Calculated properties

DFT (r2SCAN) predicts that a TiVCrC(001) slab (P4/nmm) has a surface energy of 2.5 J/m2.

DFT (r2SCAN) gives TaRu₃B (Pm-3m) a formation energy of -0.3 eV/atom.

In the lab, ZnAl2Se4 (I-4) shows a band gap of 3.52 eV (at 13 K, by optical spectroscopy, on a single crystal). DD-r2SCANH with spin-orbit coupling gives ZnAl2Se4 (P-42c) a calculated band gap of 4.3 eV.

DFT (r2SCAN) gives ScTa₂Os₅B₂ (P4/mbm) a bulk modulus of 295 GPa.